Calculated properties

HfSiO4 (Cmmm)
functional: r2SCAN meta-GGA
cell volume per atom: 10.1 Å³ per atom
observed: HfSiO4 (I41/amd): volume = 10.73 Å³/atom (diffraction)

Br$_{5}$ClTl$_{6}$ (No. 12)
functional: r2SCAN meta-GGA
remark: doubtful
electron effective mass: 0.24 m₀